DFT results

At the PBEsol level, rubidium niobium oxide (Rb3NbO8) (I-42m) shows a ΔE_f of -1.4 eV atom⁻¹.

At the PET-MAD-S 1.6+D3(BJ) (machine-learned potential) level, copper bismuth sulfide (CuBiS2) (I-42d) shows an atomic volume of 24 Å³/atom. In the lab, CuBiS2 (Pnma) shows a volume of 21.81 Å³/atom (diffraction).

At the PBEsol+D3(BJ) level, AuAlAsBr (R3m) (remark: without LO-TO splitting) shows a highest Γ-point phonon frequency of 405 cm^-1.

At the LDA level, ordered HgSe0.5Te0.5 (R-3m) shows a ΔE_f of -0.1 eV atom⁻¹.

At the rev-vdW-DF2 level, InB2N3 (Amm2) shows a mass density of 4.579 g/cm^3, a mean nearest-neighbour distance of 1.535 Å, a unit-cell parameter a of 6.098 Å, a b lattice parameter of 2.735 Å, a cell length c of 15.52 Å and an average nearest-neighbor distance at the 3-coordinate In site of 2.023 Å.

At the rigid-ion Morse (force field) level, cubic SrTiO3 ((001) plane strained biaxially by +1%) shows an atomic volume of 12 Å³/atom. Experiment gives unstrained SrTiO3 (Pm-3m) a volume of 11.85 Å³/atom (diffraction).

According to PBE+U, sodium iron molybdenum oxide (NaFeMo2O8) (C2/c) has a computed k-mesh bandgap (can be wider than the actual bandgap, values under 0.1 eV given as 0) of 2.64 eV.

At the PBEsol+U level, lanthanum titanium oxide (La3TiO6) (Pm) shows a net magnetization of 0.1 μ_B/atom.

According to PBE, a nanosheet of gallium sulfide (GaS) (remark: doubtful) has a hole eff. mass (directional harmonic avg.) of 2.793 m0.

According to PBEsol, gallium phosphide (GaP) (Pa-3) has an atomic volume of 18 Å³/atom. In the lab, GaP (F-43m) shows a volume of 20.24 Å³/atom (diffraction).

According to PET-OMAD-S+D3(BJ) (machine-learned potential), Cs2Pt3S2Se2 (Fmm2) has a minimum optical phonon frequency ω_min at the Γ point (imaginary modes negative) of 60.86 cm^-1.

According to PBEsol, β-quartz SiO2 has a computed band gap of 5.5 eV. Experimentally, SiO2 (quartz, P3121) has a band gap of 9.0 eV (approximate).

According to GFN1-xTB (tight binding), ordered Sn0.25Ge0.75 (Cm) has an atomic volume of 26 Å³/atom.

According to PBE, tin antimonide (Sn3Sb5) (P4mm) has a density of states within about 0.2 eV of the Fermi energy of 0.277 states/eV per atom.

At the PET-OMat-S (machine-learned potential) level, ordered Zr0.25Ti0.75O2 (C222) ((010) plane strained biaxially by +1.5%) shows an atomic volume of 13 Å³/atom.

At the PBE level, TiCoPd3Si10 (R3m) shows a density of states within about 0.4 eV of the Fermi energy of 0.415 states/eV per atom.